First-principles data

TlHoW2O8 [C2/c] | HSE06 (remark: 4f levels left out) | calculated VBM–CBM gap 4.04 eV
Ag2HfI2Cl4 [P2/c], S on Cl's site | r2SCAN+rVV10, against HSE06's band edges | depth of the impurity acceptor level above the top of the valence band 0.20 eV | distance of the deepest charge transition level from the closer band edge 0.20 eV
Ag2FeO4 [Fd-3m] | r2SCAN | total magnetic moment per atom 0.00 Bohr magnetons per atom
tetragonal tungsten digermanide [I4/mmm] | r2SCAN | ΔHf 0.13 eV per atom
FeCo [Fd-3m], (110) surface | r2SCAN | γ_surf 2.55 J/m^2
tetragonal Cs3MgI5 [I4/mcm], (100) surface | r2SCAN+rVV10 | VBM depth below vacuum 5.44 eV
Bi2Te3 [Pnma] | optB86b-vdW | calculated VBM–CBM gap 0.36 eV [expt.: Bi2Te3 (R-3m): band gap 0.15 eV (300 K)]
BiZn6IO12 [Pa-3] | r2SCAN+rVV10 | total magnetic moment per atom 0.00 Bohr magnetons per atom
orthorhombic beryllium silicon nitride [Pmc2_1] | HSE06 | static dielectric constant 8.3
SrCaBiTaO6 [R3] | r2SCAN | theoretical density 7.04 g/cm^3 | energy relative to competing phases 40 meV/atom | cohesive energy per atom 5.90 eV per atom
monoclinic Cu2HgSnSe2S2 [C2], neutral selenium vacancy defect, Se-rich growth conditions | r2SCAN | formation energy 1.48 eV
LiHoTe2 [I41/amd] | r2SCAN | mean atomic volume 28.6 A^3/atom
triclinic CsHf4Ta2N9 [P-1] | r2SCAN | mean atomic volume 16.9 A^3/atom
orthorhombic Mg3CdO4 [Pmmm] | r2SCAN | mean atomic volume 10.4 A^3/atom
orthorhombic MgNiIr [Imma], neutral magnesium vacancy defect, Mg-rich growth conditions | r2SCAN | formation energy 2.58 eV
NiGaSi [R-3m] | r2SCAN | total magnetic moment per atom 0.00 Bohr magnetons per atom
cubic Ni12Si3Sb [Im-3m] | PBEsol | ΔHf -0.43 eV per atom
tetragonal MgPd5Si [P4/mmm], (001) surface | r2SCAN | adsorption energy of the undissociated H2 molecule with the r²SCAN meta-GGA -0.44 eV
monoclinic CsAlTe2 [C2/c] | r2SCAN+rVV10 | mean atomic volume 40.2 A^3/atom
triclinic Cs12As4Se11 [P1] | HSE06+D3 | calculated VBM–CBM gap 1.65 eV
hexagonal W3MoSe8 [P-6m2] | HSE06+D3 | total magnetic moment per atom 0.00 Bohr magnetons per atom
rhombohedral MgIn10Se10S6 [R3m] | r2SCAN | theoretical density 5.11 g/cm^3 | energy relative to competing phases 35 meV/atom | cohesive energy per atom 3.30 eV per atom
anti-CdI2-type Ti2O [P-3m1], (0001) surface | PBEsol | vacuum work function 4.43 eV
orthorhombic Sm3Si2B12 [Cmmm], (010) surface | r2SCAN | γ_surf 1.47 J/m^2
SrCaCuH5 [Ama2] | r2SCAN+rVV10 | theoretical density 3.26 g/cm^3 | energy relative to competing phases 1 meV/atom | cohesive energy per atom 3.03 eV per atom
scheelite-type lutetium orthovanadate [I4_1/a] | HSE06 | mean atomic volume 11.4 A^3/atom [expt.: LuVO4 (I41/amd): volume 12.80 Å³/atom (298 K, diffraction)]
Ni2PtAl2Si [P-3m1] | r2SCAN | G 36 GPa | E 101 GPa
Ti4N5 [I4/m], (130) surface | r2SCAN | γ_surf 1.27 J/m^2
rhombohedral InBS3 [R-3c] | HSE06 with spin-orbit coupling | Eg,dir − Eg (HSE06+SOC) 0.10 eV | HSE06 energy gap without minus with spin-orbit interaction 0.02 eV
chalcopyrite copper aluminum telluride | r2SCAN+rVV10 | theoretical density 5.30 g/cm^3 | energy relative to competing phases -33 meV/atom | cohesive energy per atom 3.60 eV per atom [expt.: density 5.5 g/cm³ (chalcopyrite)]
trigonal Cs2Hf15Al3Bi6 [P-3m1] | r2SCAN+rVV10 | ΔHf -0.30 eV per atom
tetragonal Al2V3O8 [P4_32_12] | r2SCAN | bulk elastic modulus 182 GPa